1. trigonal ScGe<sub>2</sub>SbSe<sub>5</sub> (#156), isolated sheet, 1 layer: LDA electron effective mass 0.94 mₑ
2. tetragonal TiZrCN(110) slab (#123), 11.2 Å film: LDA (remark: doubtful: it includes the strain energy of another functional's geometry) surface energy 1.57 J m-2
3. trigonal ordered Mg<sub>0.5</sub>Zn<sub>0.5</sub>O(11-20) slab (#156), 8.2 Å film: BLYP electron affinity 3.25 eV
4. monoclinic ordered Hf<sub>0.5</sub>Zr<sub>0.5</sub>O<sub>2</sub> (#14): HSE03 calculated VBM–CBM gap 5.12 eV
5. 3R-molybdenum diselenide, isolated sheet, 1 layer: PBE+D3(BJ) ionization potential (IP) 5.28 eV
6. trigonal FeAlGaF<sub>9</sub> (#156): LDA+U calculated VBM–CBM gap 3.25 eV
7. PdTe2 (P-3m1): PBE cell volume per atom 26.1 Å3/atom; vs lab value: volume = 23.90 Å³/atom (113 K, diffraction)
8. Li4Cu2AgAl (R-3m), (11-20) surface, 6.4 Å film: PBEsol average nearest-neighbour interatomic distance 2.484 angstrom, slab thickness between the outermost nuclei 4.868 angstrom, shortest interatomic distance 2.322 angstrom